Computed values

When Sc8TeSe3 (space group #38) is calculated with PET-OMat-S (machine-learned potential), the E_f is -0.89 eV per atom.
When HfNbTi2C4 (space group Cm) is calculated with hybrid DFT (HSE06) (remark: doubtful: it includes the strain energy of another functional's geometry), the E_f is -0.95 eV per atom.
We ran hybrid DFT (HSE06) on ZnCd4Se2Te3 (space group #8) and found that its E_f is -0.64 eV per atom.
We ran hybrid DFT (HSE06) on Sr4Zn2SbP3 (space group #8) and found that its E_f is -0.98 eV per atom.
When Cu2HgSiTe3S (space group #8) is calculated with hybrid DFT (HSE06), the E_f is -0.28 eV per atom.
We ran r2SCAN+rVV10 on RuPb2 (space group #140) and found that its E_f is 0.21 eV per atom.
When Ca2Zn11CuGe4 (space group #139) is calculated with PET-OMat-S (machine-learned potential), the E_f is -0.17 eV per atom.
When Hf2NiGe2 (space group #12) is calculated with hybrid DFT (HSE06) (remark: doubtful: it includes the strain energy of another functional's geometry), the E_f is -0.78 eV per atom.
We ran r2SCAN+SOC on YScN2 (space group #166) (remark: doubtful: it includes the strain energy of another functional's geometry) and found that its E_f is -2.03 eV per atom.
We ran MACE-MPA-0 (machine-learned potential) on Co3Cu2Al2 (space group #160) and found that its E_f is 0.06 eV per atom.
When ScHf2NiCu2Al3 (space group #38) is calculated with DFT-PBEsol, the E_f is -0.51 eV per atom.
When HgZn2S3 (space group #156) is calculated with hybrid DFT (HSE06), the E_f is -0.70 eV per atom.
When TiCoAl4 (space group #38) is calculated with DFT (r2SCAN), the E_f is -0.33 eV per atom.
When NbSn2Se6 (space group #12) is calculated with r2SCAN+D3(BJ)-ATM, the E_f is -0.57 eV per atom.
When Te4O6ClF3 (space group P1) is calculated with rev-vdW-DF2, the E_f is -1.41 eV per atom.
We ran DFT-PBEsol on Tl3GaS4 (space group #97) and found that its E_f is -0.13 eV per atom.
When Cu2GeSe2Te (space group #44) is calculated with DFT-PBEsol, the E_f is -0.17 eV per atom.
We ran DFT (LDA) on a two-dimensional (2D) nanosheet of Sb6SSe3Te5 (space group #8) (number of layers: 1) (remark: doubtful: it includes the strain energy of another functional's geometry) and found that its E_f is -0.11 eV per atom.
We ran AM05 on In2Ga3Al3As8 (space group R3m) (remark: doubtful: it includes the strain energy of another functional's geometry) and found that its E_f is -0.32 eV per atom.
We ran LAK on Ba2Au3Zn4Ge (space group #115) (remark: doubtful: it includes the strain energy of another functional's geometry) and found that its E_f is -0.45 eV per atom.
When HfPd3 (space group #166) is calculated with DFT (LDA) (remark: doubtful: it includes the strain energy of another functional's geometry), the E_f is -0.90 eV per atom. As measured, HfPd3 (P63/mmc) has a formation enthalpy of -354 kJ/mol.
We ran BEEF-vdW on NbV3Te8 (space group R-3m) (remark: doubtful: it includes the strain energy of another functional's geometry) and found that its E_f is -0.30 eV per atom.
When CaCuF5 (space group #15) is calculated with SevenNet-l3i5+D3(BJ) (machine-learned potential) (remark: not the ground state), the E_f is -2.49 eV per atom.
When BaZn2Al2Ga3 (space group Cm) is calculated with DFT-PBEsol, the E_f is -0.22 eV per atom.
When KAlSeS (space group #5) is calculated with DFT (LDA) (remark: doubtful: it includes the strain energy of another functional's geometry), the E_f is -1.23 eV per atom.
When FeCo3Ni3 (space group P63/m) is calculated with DFT (r2SCAN), the E_f is -0.06 eV per atom.
When Au2AgAl (space group #123) is calculated with DFT (r2SCAN), the E_f is -0.25 eV per atom.
When Hg3BiI3 (space group #6) is calculated with DFT (r2SCAN), the E_f is -0.32 eV per atom.
When HfTiZrNi4Si4 (space group #44) is calculated with DFT-PBEsol, the E_f is -0.93 eV per atom.
When Ni2Cu13 (space group P-1) is calculated with SOGGA (remark: doubtful: it includes the strain energy of another functional's geometry), the E_f is 0.00 eV per atom.
When Hf3TiSe8 (space group #166) is calculated with BEEF-vdW (remark: doubtful: it includes the strain energy of another functional's geometry), the E_f is -1.24 eV per atom.
We ran DFT-PBEsol on Mg3Y3PdCuGa (space group #174) and found that its E_f is -0.47 eV per atom.